| Formula | Symmetry | Case | Method | Remark | Result | expt. |
|---|---|---|---|---|---|---|
| cubic BaSnO3 | - | - | SevenNet-l3i5 (machine-learned potential) | - | average volume per atom 14.7 Å^3/atom | volume = 13.87 Å³/atom (diffraction) |
| Zn2Pb2PBi2Sb | P1 | - | PBEsol | - | formation energy 0.13 eV atom⁻¹ | - |
| LaYC4 | P4/nmm | 2 + 2 superlattice | r²SCAN-L | - | formation energy -0.41 eV atom⁻¹ | - |
| Li4Ag | I4/m | - | HSE06 | doubtful: it includes the strain energy of another functional's geometry | formation energy -0.10 eV atom⁻¹ | - |